Simulation summary

At the PBEsol level, Mg4GeTeSe4 (space group I4/m) shows a calculated band gap of 0.60 eV.
According to N12, TiV3Co4Ge4 (space group Pm) has a density of states within about 0.4 eV of the Fermi level of 0.902 states/eV per atom.
At the r2SCAN level, an atomically thin sheet of ordered SnS0.5Se0.5 (remark: doubtful: it relaxed to a cell whose proportions differ from the given one's by over 8%) shows a lowest optical phonon at the zone centre (negative if imaginary) of 61.02 cm⁻¹.
Experimentally, PbO (P4/nmm) at ambient pressure has a smallest direct gap of 2.84 eV (300 K, optical absorption). At the HSEsol level, beta-PbO (at p = 2 GPa) shows a calculated smallest direct gap of 3.109 eV.
In experiments on unstrained C24H56BiI9N4 (P-1), the optical gap is 1.58 eV (absorption onset). At the HISS level, C24H56BiI9N4 (space group P-1) (-1.5% uniaxial deformation along [010]) shows a calculated band gap of 3.17 eV.
At the r²SCAN+D3(BJ) level, ScAuP2Se6 (space group P-31c) shows a volume of 24.0 Å³ per atom.
At the r2SCAN level, YAg5 (space group C2/m) shows a density of 9.001 g/cm³, a mean distance to the nearest neighbour of 2.936 Å, a lattice constant a of 9.455 Å, a lattice constant b of 4.109 Å, a lattice constant c of 6.248 Å and a β of the conventional cell of 107.2 °.
At the sX-LDA level, NaCl-type HgSe (remark: doubtful: it includes the strain energy of another functional's geometry) shows an energy relative to the P63/mmc structure of 18.58 meV/atom.
At the TPSSh level, Cs2HfClBr5 (space group I4mm) shows a volume of 39.1 Å³ per atom.
According to PET-OMat-S (machine-learned potential), FeMn2PtNi4 (space group Pmmm) (remark: not the ground state) has an energy of formation of -0.13 eV per atom.
At the r2SCAN level, MnFe3B4 (space group C2/c) shows a net moment of 1.03 μB per atom.
According to r2SCAN, RuNi2Cu5 (space group C2/m) (remark: doubtful: the cells may be in different spin or electronic states, so their differences needn't come from the stated change) has a density of states within about 0.2 eV of the Fermi level of 0.607 states/eV per atom.
At the HSE06 level, Sr3Ga3Ge2TaO14 (space group P321) shows a volume of 13.7 Å³ per atom.
According to r2SCAN, ordered Hg0.2Zn0.4Cd0.4S0.2Te0.8 (space group P1) (P1 ordering, 50% unlike pairs) has an energy of formation of -0.52 eV per atom.
According to PET-MAD-S 1.6 (machine-learned potential), Li2SiS3 (space group Cmc21) has a volume of 19.6 Å³ per atom.
At the PBEsol level, NbTa2Ge2Si4 (space group Fmm2) shows a density of states within about 0.2 eV of the Fermi level of 0.296 states/eV per atom, a shear modulus (Hill average) of 138.1 GPa, a Young's modulus (Hill average) of 329.6 GPa, a Poisson's ratio (Hill average) of 0.194, a longitudinal speed of sound in a polycrystal of 6.423 km/s and a transverse speed of sound in a polycrystal of 3.959 km/s.
According to PBEsol, Sn2BO3Br (space group P321) has an elastic constant C13 of 17.25 GPa, an elastic constant C33 of 39.92 GPa, an elastic constant C44 of 15.78 GPa, a Poisson's ratio (Hill average) of 0.301, a longitudinal speed of sound in a polycrystal of 3.562 km/s and a transverse speed of sound in a polycrystal of 1.900 km/s.
According to vdW-DF2, C12H4I4Se2S4 (space group P-1) has a volume of 19.9 Å³ per atom.
According to PBEsol+DMFT, ordered ZrTa1.5Nb0.5N (space group P4mm) has a largest lasting moment of a d shell in the paramagnet of 0.085 μB, a largest instantaneous moment of a d shell of 1.718 μB and a mass enhancement of the quasiparticles of 1.015.
At the PBEsol level, Ba2CaS3 (space group P-3m1) shows an elastic constant C33 of 82.94 GPa, an elastic constant C44 of 38.36 GPa, a Poisson's ratio (Hill average) of 0.261, a longitudinal speed of sound in a polycrystal of 4.703 km/s, a transverse speed of sound in a polycrystal of 2.673 km/s and an elastic Debye temperature of 289.9 K.
According to EV93, RuO4 (space group C2/c) (at p = 1.5 GPa) has a calculated smallest direct gap of 2.452 eV.
According to PBEsol, KGdSeS (space group P2/m) has a transverse speed of sound in a polycrystal of 2.346 km/s and an elastic Debye temperature of 257.6 K.
At the PET-OMat-S (machine-learned potential) level, La2Fe17 (space group R-3m) shows an energy of formation of 0.06 eV per atom.
According to PBEsol, K2UO4 (space group I4/mmm) (remark: without LO-TO splitting) has a top optical phonon of 684 cm⁻¹.
According to PBEsol, VTiTaGe3 (space group Imm2) (at p = 5 GPa) has a density of states within about 0.2 eV of the Fermi level of 0.762 states/eV per atom.
According to rev-vdW-DF2, MgIn2S4 (space group R-3m) (remark: without LO-TO splitting) has a top optical phonon of 390 cm⁻¹.
According to PET-OMat-S (machine-learned potential), Au8Ag (space group I4/mmm) (+0.5% uniaxial deformation along [110]) has an energy relative to the unstrained cell of 0.022 meV/atom and a uniaxial stress, positive in tension of 0.123 GPa.
According to r²SCAN+D3(BJ), PtNb2S4Se2 (space group C2/m) (+2.4% biaxial strain in the (010) plane, other dimensions held) has a mean distance to the nearest neighbour of 2.435 Å, a shortest distance from S to its first shell of neighbours of 2.334 Å and a longest distance from S to its first shell of neighbours of 2.635 Å.
According to LDA, GaSe (space group P63/mmc) (remark: doubtful: it includes the strain energy of another functional's geometry) has an energy relative to the I4/mmm structure of 92.50 meV/atom.
When unstrained MgSe (zinc blende, F-43m) is measured, the band gap is 4.05 eV (300 K). According to HISS+SOC, zinc-blende MgSe (space group F-43m) (+3.38% [001]/[110] shear strain) has a calculated band gap of 3.85 eV.
At the HSE06 level, In2Sc3BN6 (space group Pm) shows a calculated smallest direct gap of 2.277 eV.
According to TM, Ti2IrSi2 (space group P4/mbm) has a volume of 14.4 Å³ per atom.